{"compound": "orthorhombic NiSi", "space_group": "Pnma, No. 62", "system": "shear strain of +6.75% between the [010] and [100] directions", "method": "r²SCAN", "theoretical band gap [eV]": 0.00, "observed": "unstrained NiSi (Pnma): band gap 0 eV (a metal, no gap)"}
{"compound": "ordered W0.75Mo0.25S1.25Se0.75", "space_group": "Pm, No. 6", "system": "at p = 4 GPa", "method": "GFN1-xTB (tight binding)", "remark": "doubtful", "mean electron mass [electron masses]": 0.76}
{"compound": "BaCo2AsPO8", "space_group": "R3, No. 146", "system": "(0001) biaxial strain, ε = -3%", "method": "LDA", "largest spin moment on one atom [μB]": 2.540}
{"compound": "ordered Ge0.5Si0.5O2", "space_group": "Cmmm, No. 65", "method": "GGA-PBE", "lowest optical phonon at the zone centre (negative if imaginary) [cm⁻¹]": 178.6}